DFT results

[r2SCAN meta-GGA] Heusler GaMnCo2 in Fm-3m, cubic: net spin moment = 1.10 Bohr magnetons per atom [experimental value: saturation moment per atom 1.012 μB (L21 full Heusler (Cu2MnAl type), magnetometry)]
[r2SCAN+U+rVV10] CuMn2O6 in P-31m: largest atom-resolved magnetic moment = 2.51 μ_B, spontaneous magnetization = 0.42 T, absolute spin polarisation at the Fermi level = 100 %, energy of the lowest non-ferromagnetic order relative to the ferromagnetic state = -75 meV per magnetic atom
[r2SCANh] InScS3 in Fddd, orthorhombic: ΔH_f = -1.46 eV per atom
[r2SCAN meta-GGA] double perovskite NbAlSr2O6: modulus of elasticity in shear = 117 GPa, Young modulus = 290 GPa